Simulation summary

tetragonal Ca2 O6 Sc1 Ta1 (P4/mmm) (at the lattice parameters of Sr2ScTaO6) was studied in DFT-r2SCAN, where its computed bandgap energy equals 2.41 eV.
orthorhombic Cu1 Ni1 Y1 (Pmma) was studied in HISS, where its computed bandgap energy equals 0.00 eV.
Within DD-r²SCANH, rhombohedral Na1 Rh1 Se2 (R-3m) is found to have a computed bandgap energy of 1.32 eV.
hexagonal As1 Cu1 Zn1 (P6_3mc) was studied in DFT-HSE06 (remark: doubtful), where its computed bandgap energy equals 0.26 eV.
Within optB88-vdW+SOC, monoclinic Co2 Ir3 Rh1 Ru4 (C2) is found to have a computed bandgap energy of 0.00 eV.
δ-Al3Ni2 (P-3m1) (+1.5% shear strain between [1-100] and [0001]) was studied in HSE12, where its computed bandgap energy equals 0.00 eV.
Within DFT-r2SCAN, orthorhombic Al2 Co1 Ir2 Ti2 V1 (I222) is found to have a computed bandgap energy of 0.00 eV.
V4O9 (Pnma) (+0.5% uniaxial strain along [010]) was studied in DFT (LDA), where its computed bandgap energy equals 0.00 eV.
In the lab, unstrained Co2 Ge1 Mn1 (L21 Heusler, Fm-3m) shows a band gap of 0 eV (metallic, no gap). Within DFT-PBEsol, cubic Co2 Ge1 Mn1 (Fm-3m) ((111)-plane biaxial strain: +2%) is found to have a computed bandgap energy of 0.00 eV.
trigonal Pb3 S4 Se2 Sn3 (P3m1) was studied in r²SCAN+SOC (remark: doubtful: the gap is so narrow that the bands may be crossed or inverted), where its computed bandgap energy equals 0.14 eV.
Within LDA+U, trigonal Cr1 Li1 Te2 (P-3m1) (all spins aligned parallel) is found to have a computed bandgap energy of 0.00 eV.
Mg5NiIn (P4/mmm) (+0.75% biaxial strain in the (001) plane) was studied in N12, where its computed bandgap energy equals 0.00 eV.
Within DFT-r2SCAN, trigonal ordered Mg0.5Cd0.25Zn0.25O (P3m1) (under biaxial strain of +2.4% in the (0001) plane, other dimensions fixed) is found to have a computed bandgap energy of 1.27 eV.
Within GW (G0W0@PBE), rhombohedral Ba2 La1 O6 Ta1 (R-3) (+0.75% [1-100] uniaxial strain) (remark: doubtful: the cells may differ in a second way, such as a distortion that only some of them made, so their differences needn't come from the stated change) is found to have a computed bandgap energy of 4.96 eV.
When unstrained N1 O2 Sr1 Ta1 (tetragonal perovskite, I4/mcm) is measured, the band gap is 2.1 eV (powder, diffuse reflectance). Within DFT-HSE06, orthorhombic N1 O2 Sr1 Ta1 (Ima2) ((001)-plane biaxial strain: -4.5%) is found to have a computed bandgap energy of 1.76 eV.
Within DFT-HSE06, cubic Fe3 Mn1 N4 (P-43m) is found to have a computed bandgap energy of 0.00 eV.
Nb3W6Mo2 (C2/m) was studied in DFT-HSE06, where its computed bandgap energy equals 0.00 eV.
monoclinic fergusonite LuNbO4 was studied in HISS, where its computed bandgap energy equals 6.08 eV.
Within DFT-r2SCAN, B19 TiAu martensite (-1.5% [010] uniaxial strain) is found to have a computed bandgap energy of 0.00 eV.
rhombohedral Pb5 Se7 Sn1 Zn1 (R3m) was studied in BEEF-vdW, where its computed bandgap energy equals 0.58 eV.
Within OFR2, orthorhombic Bi2 Fe1 Ir1 O8 (Cmmm) is found to have a computed bandgap energy of 0.00 eV.
monoclinic Au5 F8 In1 (C2/m) was studied in DFT-r2SCAN, where its computed bandgap energy equals 0.75 eV.
Within DFT-HSE06, rhombohedral Ag1 B1 C4 N3 P1 (R3m) (+2.4% [11-20] uniaxial strain) is found to have a computed bandgap energy of 5.06 eV.
orthorhombic B2 Co2 Y1 (Fddd) was studied in DFT-HSE06, where its computed bandgap energy equals 0.00 eV.